Task: estimate the PET-OMAD-S (machine-learned potential) result for rhombohedral ordered Ge0.5Si0.5C [R3m].
Answer: volume 11.1 Å³/atom

Q: What does GFN1-xTB (tight binding) give for trigonal WNbS2Se2 [P3m1]?
A: The density of states within about 0.2 eV of the Fermi level is 0.770 states/eV per atom, the elastic constant C11 is 139.1 GPa, the elastic constant C12 is 34.68 GPa, the elastic constant C13 is 16.11 GPa, the elastic constant C33 is 92.75 GPa and the elastic constant C44 is -3.51 GPa.

Q: What does GGA-PBEsol give for trigonal Cu2InAlO4 [P-3m1] ((10-10) plane strained biaxially by +3%, remaining dimensions unchanged)?
A: The mean distance to the nearest neighbour is 1.936 Å, the shortest distance from Cu to its first shell of neighbours is 1.888 Å and the longest distance from Cu to its first shell of neighbours is 1.897 Å.

Task: estimate the optB88-vdW result for tetragonal Sr3SnTi2O9 [P4/mmm] (remark: doubtful: it includes the strain energy of another functional's geometry).
Answer: energy of formation -3.16 eV/atom

Task: estimate the LDA result for tetragonal ScMn2AlC [P4/mmm] (collinear AFM, moments changing sign from one (001) plane to the next).
Answer: density of states within about 0.4 eV of the Fermi level 0.750 states/eV per atom and largest spin moment on one atom 1.252 μB

Q: What does MACE-MPA-0 (machine-learned potential) give for orthorhombic Ti3Cu2Ru [Pmmn] (remark: without LO-TO splitting)?
A: The top optical phonon is 290 cm-1.

Task: estimate the rev-vdW-DF2 result for rhombohedral palladium monotelluride (PdTe) [R-3m] (at the lattice parameters of PtTe).
Answer: mean distance to the nearest neighbour 2.626 Å and mean distance from the Pd site to its 6 nearest neighbours 2.666 Å

Task: estimate the GFN1-xTB (tight binding) result for monoclinic Ga6N5P [Cm].
Answer: elastic Debye temperature 409.6 K

Task: estimate the rev-vdW-DF2 result for monoclinic MnSb2S4 ((001) in-plane biaxial strain of +0.75%).
Answer: net moment 0.71 μB/atom

Task: estimate the PET-MAD-S 1.6 (machine-learned potential) result for cubic ScTlGe [F-43m] (remark: without LO-TO splitting).
Answer: top optical phonon 157 cm-1

Task: estimate the GGA-PBEsol result for InAlPSb [P3m1].
Answer: energy of formation -0.18 eV/atom

Q: What does GGA-PBEsol give for tetragonal NaCuSe [P4/nmm]?
A: The lowest optical phonon at the zone centre (negative if imaginary) is 53.74 cm⁻¹.

Task: estimate the r²SCAN result for monoclinic Ga3Al3As2Sb4 [Cm] ((100) plane strained biaxially by -2.4%, remaining dimensions unchanged).
Answer: mean distance to the nearest neighbour 2.492 Å, shortest distance from Sb to its first shell of neighbours 2.590 Å and longest distance from Sb to its first shell of neighbours 2.648 Å

Task: estimate the GGA-PBEsol result for cubic carbon (C) [Fd-3m] (remark: without LO-TO splitting).
Answer: top optical phonon 1306 cm-1
As measured, it has a highest zone-centre phonon of 1332 cm⁻¹ (diamond, single crystal, T2g, Raman).

Task: estimate the GGA-PBE result for tetragonal BaSrHf2O6 [P4/mmm].
Answer: lattice constant a 5.912 Å, lattice constant c 4.178 Å, density 7.709 g/cm³, mean distance to the nearest neighbour 2.261 Å, shortest distance from Sr to its first shell of neighbours 2.938 Å and longest distance from Sr to its first shell of neighbours 2.956 Å

Task: estimate the GGA-PBEsol result for ZnSnO3 [R32] (at 5 GPa).
Answer: hole mass (harmonic mean over directions) 1.562 m_e

Task: estimate the PW91 result for trigonal Ga3AlP2As2 [P3m1].
Answer: calculated smallest direct gap 0.864 eV

Task: estimate the GGA-PBEsol result for a sheet of Mo2SeS3 (-1.2% uniaxial strain along a shortest lattice vector).
Answer: transverse strain in the plane 0.265 %

Q: What does LDA give for trigonal zinc silicon nitride (ZnSiN2) [P3m1] (under 9 GPa pressure)?
A: The lowest optical phonon at the zone centre (negative if imaginary) is 163.6 cm⁻¹.

Task: estimate the revTPSS result for MgGeN2 [P21/c].
Answer: calculated smallest direct gap 2.478 eV
Experiment gives MgGeN2 (Pna21) a band gap of 4.28 eV (film, optical transmittance).

Q: What does PBEsol+D3 give for luzonite Al0.25Ga0.75As?
A: The volume is 22.7 Å³/atom.

Task: estimate the GGA-PBEsol result for orthorhombic PdNiSi2 [Pmn2_1] (-0.5% strain applied along the [001] axis).
Answer: lattice constant a 3.405 Å, lattice constant b 5.362 Å, lattice constant c 5.796 Å, density 6.945 g/cm³, mean distance to the nearest neighbour 2.331 Å and shortest distance from Pd to its first shell of neighbours 2.329 Å

Q: What does HSE06@PBE give for 3C-gallium phosphide?
A: The calculated smallest direct gap is 2.450 eV.
Measurements on it find a smallest direct gap of 2.78 eV (E0 end point of the alloy series).

Task: estimate the LAK result for tetragonal Sn2PbSi [P-4m2].
Answer: calculated band gap 0.00 eV

Task: estimate the MACE-MPA-0 (machine-learned potential) result for MgZn2O3 [Cm] (+3.6% biaxial strain in the (100) plane, other dimensions held).
Answer: energy relative to the unstrained cell 25.27 meV/atom and mean in-plane stress, positive in tension 8.314 GPa

Q: What does GGA-PBE give for monoclinic silicon carbide (SiC) [Cm]?
A: The density of states within about 0.2 eV of the Fermi level is 0.166 states/eV per atom.

Q: What does AM05 give for orthorhombic BaPbZr2O6 [Amm2]?
A: The mean electron mass is 0.60 m_e.

Task: estimate the r²SCAN result for monoclinic Ta3S4 [C2/m] (+1% strain applied along the [100] axis).
Answer: density of states within about 0.2 eV of the Fermi level 0.391 states/eV per atom

Task: estimate the LDA result for rhombohedral lithium hexachloroniobate (LiNbCl6) [R-3] (-2.4% strain applied along the [0001] axis).
Answer: mean electron mass 1.34 m_e

Task: estimate the HSE06@PBE result for monoclinic Cd3ZnS2Se2 [Pm] (ε = +1.5% along [010], all other strain components zero).
Answer: calculated smallest direct gap 1.439 eV

Task: estimate the r2SCAN+D3(BJ) result for trigonal ordered Ga0.5Al0.5As [P3m1].
Answer: calculated smallest direct gap 1.263 eV

Task: estimate the rVV10 result for KYNb2O6 [P4/mmm].
Answer: density of states within about 0.2 eV of the Fermi level 0.321 states/eV per atom